Simulation summary

1. Sn₂ZrSSe₅ (P3m1): r²SCAN+rVV10 cell volume per atom 25.7 A^3/atom
2. chalcopyrite AgGaS₂ (I4̄2d), +1% [100] uniaxial strain: WC cell volume per atom 21.4 A^3/atom; vs lab value: unstrained AgGaS2 (I-42d): volume 21.15 Å³/atom (diffraction)
3. BaSrCo₂Rh₄In₈ (P2/m): HSE06 cell volume per atom 21.6 A^3/atom
4. W₄ReMo₃Sn₄ (Amm2): r²SCAN cell volume per atom 18.5 A^3/atom
5. Sr₃MoO₆ (P2₁/c), (100)-plane biaxial strain: -1%: r²SCAN cell volume per atom 14.7 A^3/atom
6. Y3Ru2Au (P4/mmm): HSE06 cell volume per atom 20.6 A^3/atom
7. L12 TiIr₃ (Pm3̄m), under an applied pressure of 4 GPa: HSE06 cell volume per atom 13.9 A^3/atom; vs lab value: TiIr3 (Pm-3m) at ambient pressure: volume 14.36 Å³/atom (diffraction)
8. TiSn₃TeS₇ (Pm): rev-vdW-DF2 cell volume per atom 23.5 A^3/atom